DFT results

compound, space group, theory, bulk modulus B [GPa], experimental value
Mn₇Ni₂Al₇, "P4/mmm, no. 123", r2SCAN, 97, -
P4S3, Pnma, r2SCAN+rVV10, 11, "P4S3 (α, Pnma): bulk modulus = 5.9 GPa (298 K, isothermal)"
Ti₄Pt₁₅Bi, "R3̄m, no. 166", r2SCAN, 205, -
Gd2S3-type Sc₂O₃, -, r2SCAN, 182, "Sc2O3 (Ia-3): bulk modulus = 198 GPa (single crystal, equation of state)"
Sc₂PdAu, "Fm3̄m, no. 225", r2SCAN, 119, -
FeSi2, P4/mmm, r2SCAN, 197, bulk modulus = 182 GPa (α)
LaFe₃Si₂, "P6/mmm, no. 191", r2SCAN, 112, -
K5Hf12N18, P2/m, r2SCAN, 130, -